First-principles data

- NiTa₂O₆ (nickel tantalum oxide) (P4₂/mnm), scandium incorporated on the tantalum sublattice, substituted fraction x = 1/8: DD-RSH-CAM theoretical widest gap near the Fermi level 2.543 eV, theoretical gap between filled and empty levels 1.979 eV, net spin moment of the cell 6 μB, largest spin moment on one atom 1.845 μB
- Sc₃InBi₂O₄ (scandium indium bismuth oxide) (Amm2): r²SCAN (remark: doubtful: the cell and its end members may not have kept one structure) energy of mixing from Sc2BiO2 and In2BiO2 in the I4/mmm structure -7.440 meV/atom
- LaPd₄Ga intermetallic (Cmmm), indium incorporated on the gallium sublattice, substituted fraction x = 1/6: r2SCAN+SOC density of states within about 0.4 eV of the Fermi level 0.338 states/eV per atom
- Ba₃Cu₂O₅ (barium copper oxide), (010)-oriented film, thickness: approx. 8 Å, indexing: ordered cell, substitution: Pb for outermost Ba: HSE06 (remark: doubtful) theoretical band gap 0.9 eV
- Ni₄AuS₈ (nickel gold sulfide) (F4̄3m), neutral gold-on-nickel antisite defect, 26-atom supercell: PBEsol density of states within about 0.4 eV of the Fermi level 0.560 states/eV per atom
- ordered Ge₀.₆Si₀.₄ (I4̄m2), neutral silicon vacancy (site 2 of 2), 30-atom host supercell, Si-rich regime: HSE06 (remark: doubtful: it includes the strain energy of another functional's geometry) formation energy 3.4 eV
- TaW₆Mo intermetallic (Cmmm), neutral tungsten vacancy (site 2 of 3), 32-atom supercell: LDA density of states within about 0.4 eV of the Fermi level 0.497 states/eV per atom
- InAl3B2P6 (P3m1), Si substituting for Al (site 1 of 3), 1 in 9: PBEsol (remark: doubtful) net spin moment of the cell 0.204 μB, largest spin moment on one atom 0.010 μB
- η2-CuAl, gallium incorporated on the copper sublattice (site 2 of 3), 20% Ga substitution: r²SCAN density of states within about 0.4 eV of the Fermi level 0.262 states/eV per atom
- CaMgZn₂Al intermetallic (I4̄m2), (100) face, film 10.5 angstroms in thickness: LDA (remark: doubtful: it includes the strain energy of another functional's geometry) surface energy 1.0 J/m²
- SrCa₂Zn₉ intermetallic (R3̄m): r²SCAN formation energy -0.3 eV per atom
- Ta₃Pt intermetallic (Pm3̄n): MACE-MPA-0 (machine-learned potential) formation energy -0.4 eV per atom
- CoPt2Ni3 (Cm), (010) surface, 6.6 Å film: PBEsol surface energy 2.5 J/m²
- ordered Cd₀.₅Zn₀.₅S (P4̄m2), (100) face, film 9.8 angstroms in thickness: PBEsol electron affinity 4.1 eV
- Mn₂FeMoO₆ (manganese iron molybdenum oxide) (R3): vdW-DF-cx (remark: doubtful) density of states within about 0.4 eV of the Fermi level 0.627 states/eV per atom, spin polarisation near the Fermi level -41.23 %, largest spin moment on one atom 3.609 μB; vs measured: ordered moment = 4 μB (for Mn, 10 K, powder neutron diffraction)
- Ba₂BO₃Br (P3̄m1): HSE06 theoretical widest gap near the Fermi level 4.919 eV, theoretical gap between filled and empty levels 4.919 eV
- ordered PdSe₀.₅S₁.₅ (Pc), neutral selenium vacancy, 24-atom host supercell, chemical potentials taken from the elemental phases: optB88-vdW formation energy 1.8 eV
- Pd₆Al₅ intermetallic (Immm), (001) face, film 19.3 angstroms in thickness: r2SCAN+rVV10+SOC (remark: doubtful: it includes the strain energy of another functional's geometry) surface energy 1.6 J/m²
- ordered AlAs₀.₂₅Sb₀.₇₅ (I4̄2m), neutral aluminum vacancy (site 2 of 2), 32-atom supercell: r²SCAN mean outward shift of the defect site's first shell of neighbours -0.122 Å, largest shift of a host atom 0.218 Å
- AgAlTe2 (I-42d), Ni substituting for Ag, 1 in 8: HSE06 theoretical widest gap near the Fermi level 2.095 eV, theoretical gap between filled and empty levels 2.095 eV, net spin moment of the cell 1 μB, largest spin moment on one atom 0.953 μB; vs measured: undoped AgAlTe2 (chalcopyrite, I-42d): band gap = 2.27 eV (300 K)
- K2TlCl3 (Immm), (001) surface, 13.3 Å film: HSE06 electron affinity 1.0 eV
- CrMo₃B₄ (chromium molybdenum boride) (Cm): PBEsol+DMFT theoretical band gap 0.0 eV
- V₂FePt₅ intermetallic (Cmmm): PBEsol (remark: doubtful) magnetic moment 0.2 μB per atom
- CdPbHg2Zn2S6 (P1): r²SCAN hole mass (harmonic mean over directions) 0.609 m_e, energy of mixing from CdHgZnS3 and PbHgZnS3 in the C2 structure 9.368 meV/atom
- AgCu₂SnSe₄ (silver copper tin selenide) (I4̄2m), indium incorporated on the tin sublattice, substituted fraction x = 1/4: PBEsol density of states within about 0.4 eV of the Fermi level 0.514 states/eV per atom
- CdAs₂ (cadmium arsenide) (I4₁22), lead incorporated on the arsenic sublattice, substituted fraction x = 1/16: LDA (remark: doubtful) net spin moment of the cell 0.001 μB, largest spin moment on one atom 0.000 μB
- Nb8CuRh7 (I4/mmm), middle pair: PBEsol density of states within about 0.4 eV of the Fermi level 0.845 states/eV per atom, interaction energy of the pair (negative for attraction) -0.026 eV
- BaYZn₂Ge₂ (barium yttrium zinc germanide) (P3̄m1), (112̄0) face, film 8.5 angstroms in thickness: r2SCAN+SOC theoretical band gap 0.0 eV
- Fe3Ni2 (Pmna), (100) surface, 6.0 Å film: LDA theoretical band gap 0.0 eV
- Ir₅RhAl₆ intermetallic (Cmmm), (010) face, film 19.0 angstroms in thickness: HSE06 work function 5.2 eV
- Sc4Rh2PtGa (R-3m), Al substituting for Ga, 1 in 4: HSE06 substitution energy 0.3 eV
- RhPdBi₄ intermetallic (P4/mmm): HSE06 elastic constant C33 133.2 GPa, elastic constant C44 19.19 GPa, Poisson's ratio (Hill average) 0.366, longitudinal speed of sound in a polycrystal 3.276 km/s, transverse speed of sound in a polycrystal 1.508 km/s, elastic Debye temperature 172.3 K